Simulation summary

r2SCAN+rVV10 run on In5AsSe6 [C2] finished: bulk modulus K = 31 GPa
r2SCAN+rVV10 run on Mn3Rb2Te4 [#72] finished: maximum atomic magnetic moment μ_max = 4.30 μB, net magnetization = 0.00 T, energy of the lowest non-ferromagnetic order relative to the ferromagnetic state = -223 meV per magnetic atom
r²SCAN run on Li2LuYFe2H12 [I-42d], temperature: 300 finished: lattice thermal conductivity along the most conductive direction at room temperature (BTE, r2SCAN) = 3.33 W/m·K, average lattice thermal conductivity κL at room temperature without isotope scattering (Boltzmann transport equation, r2SCAN) = 3.33 W/m·K, relative weight of four-phonon processes in the scattering of heat-conducting phonons at room temperature (r2SCAN Boltzmann transport) = 11.0 %, phonon mean-free-path at a normalised accumulated thermal conductivity of 0.5 at room temperature (Peierls–Boltzmann equation, r²SCAN) = 37.0 nm, phononic thermal conductivity κph parallel to the crystallographic a axis at room temperature from the BTE at the r2SCAN level = 3.31 W/m·K, lattice contribution to the thermal conductivity along b at room temperature (Boltzmann transport, r2SCAN meta-GGA) = 3.31 W/m·K
r²SCAN run on KMg4P3O12 [#58] finished: high-frequency dielectric constant = 2.44, lowest optic-mode frequency ω_opt,min = 67 cm⁻¹, highest zone-centre phonon wavenumber with the longitudinal-optical (LO) correction = 1211 cm⁻¹, inverse effective dielectric constant (1/ε∞ − 1/ε_0) = 0.253
r²SCAN run on BiHgZnBF4 [C2] finished: formation energy per atom = -1.94 eV atom⁻¹
r2SCAN+rVV10 run on Pb3O2Br2 [#62] finished: atomic volume = 25.1 Å³ per atom [measured: volume 25.20 Å³/atom (diffraction)]
Eliashberg theory (on r2SCAN's linear response, with PBEsol's spin-orbit correction) run on Be3Au4 [#139], spin-orbit: if heavy finished: coherence length ξ of the defect-free superconductor from r2SCAN, with any correction for spin-orbit interaction = 401 nm, superconducting gap variation across the Fermi surface (r2SCAN, SOC-corrected where applicable) = 34 %, λ × mean-squared phonon energy from r2SCAN (SOC correction included, if any) = 300 meV²
AMSET (on r2SCAN's bands) run on Al2CS [#122], wavelength: 405, thickness: 400, diameter: 20, bias: 0.8, gap: HSE06, bands: semilocal finished: electron drift mobility in the photodiode = 392.8 cm² V⁻¹ s⁻¹, hole mobility in the photodiode = 66.1 cm² V⁻¹ s⁻¹
r2SCAN+rVV10 run on Sn2ZrSe4 [#55] finished: weighted surface energy γ̄ (Wulff shape) = 0.25 J/m², largest {hkl} Wulff area fraction = 51 %, flatness of the equilibrium crystal shape = 1.15, elongation of the Wulff shape = 2.61, sphericity of the equilibrium crystal shape = 0.80, 5 nm particle formation energy = -0.844 eV atom⁻¹
r2SCAN+U run on Mo7Bi7O30 [#146] finished: theoretical Eg (direct) = 1.57 eV, theoretical band gap including spin-orbit coupling = 1.20 eV
HSE run on BeSiS3 [#21] finished: theoretical Eg (direct) = 3.34 eV
GGA-PBEsol run on Al4Ag8La [#140] finished: magnetization M = 0.00 μB per atom